First-principles data

tiemannite (HgSe) | r²SCAN+rVV10 | formation energy -0.23 eV atom⁻¹; vs observed: formation enthalpy = -46 kJ/mol, or -0.24 eV/atom (298 K, thermochemical tables)
Ba7Ir2O12(O2) (space group C2, #5) | r2SCAN | calculated density 6.79 g/cm^3 | cohesion energy 5.18 eV atom⁻¹